cubic CaNbO3 by SevenNet-0 (machine-learned potential) → lowest optical phonon at the zone centre (negative if imaginary) -95.27 cm⁻¹
molybdenum, under an applied pressure of 4.5 GPa by rev-vdW-DF2 → density of states within about 0.2 eV of the Fermi level 0.633 states/eV per atom, mean Fermi velocity 8.116 10⁵ m/s
In2GaAlSb4 (P3m1, No. 156), -1.2% equibiaxial strain in (0001) by PET-MAD-S 1.6 (machine-learned potential) → energy relative to the unstrained cell 2.941 meV/atom, mean in-plane stress, positive in tension -1.239 GPa
CuAgAl (Pmmm, No. 47) by PET-OMat-S (machine-learned potential) → volume 18.3 Å³/atom
Ga2NP (P3m1, No. 156) by PBE+D3(BJ) → density of states within about 0.2 eV of the Fermi level 0.086 states/eV per atom
D022 TaPd3 (I4/mmm, No. 139) by revTPSS (remark: doubtful: it includes the strain energy of another functional's geometry) → energy of formation -0.48 eV/atom; vs measured: formation enthalpy -144.4 kJ/mol (direct synthesis calorimetry at 1473 K)
ZnGePSb (Pmm2, No. 25), at the lattice parameters of ZnSiPSb by DFT (PBE) (remark: doubtful) → density of states within about 0.2 eV of the Fermi level 0.175 states/eV per atom
iron palladium (R-3m, No. 166), biaxially strained by -3% in the (0001) plane, cell otherwise fixed by DFT (PBEsol) → net moment 1.55 μB/atom; vs measured: unstrained FePd (disordered fcc, Fm-3m): saturation moment per atom 1.5 μB (298 K, atomically disordered)
TiPtS2Se2 (P2/m) by HSE06 hybrid DFT (remark: doubtful: the step to a band edge, which was taken from another method's bands, may not hold here) → theoretical band gap 0.71 eV
Hg2BiI (P3m1, No. 156) by SevenNet-0 (machine-learned potential) (remark: without LO-TO splitting) → top optical phonon 89 cm-1
Sc3InGa2N6 (C2) by rSCAN → theoretical smallest direct gap 2.168 eV
MgFeO2 (R-3m, No. 166), uniaxial [1-100] strain of +3%, laterally clamped by DFT (PBE) → mean distance to the nearest neighbour 2.131 Å, shortest distance from Mg to its first shell of neighbours 2.111 Å, longest distance from Mg to its first shell of neighbours 2.148 Å
SrBaTi2O6 (P4/mmm, No. 123) by MACE-MPA-0 (machine-learned potential) → energy of formation -3.26 eV/atom
TiWO5 (Pmn2_1, No. 31), at the lattice parameters of HfWO5 by DFT (PBEsol) → mean distance to the nearest neighbour 1.826 Å, mean distance from the Ti site to its 5 nearest neighbours 2.014 Å
ZnCdGaAl3O8 (R3m, No. 160) by r2SCAN meta-GGA → lattice constant a 5.835 Å, lattice constant c 14.53 Å, density 5.307 g/cm³, mean distance to the nearest neighbour 1.941 Å
AuInPtSn (F-43m, No. 216) by DFT (PBE) → density of states within about 0.2 eV of the Fermi level 0.511 states/eV per atom, mean Fermi velocity 8.585 10⁵ m/s